When PbF2 (plumbous fluoride) [Fm-3m] is calculated with PBEsol, the Hill shear modulus is 24.14 GPa, the Young's modulus E in the Hill approximation is 65.58 GPa, the single-crystal elastic constant C11 is 113.2 GPa, the single-crystal elastic constant C12 is 59.44 GPa and the single-crystal elastic constant C44 is 22.46 GPa. In the lab, PbF2 (Fm-3m) shows a shear modulus of 22.7 GPa (β), a Young's modulus of 60.6 GPa (β), a C11 of 88.8 GPa (cubic, single crystal, 300 K), a C12 of 46 GPa (cubic) and a C44 of 24.54 GPa (cubic, single crystal, 300 K).
We ran PBE+D3(BJ) on GaAs (gallium monoarsenide) and found that its volume is 23 Å3/atom. Experiment gives GaAs (F-43m) a volume of 22.59 Å³/atom (diffraction).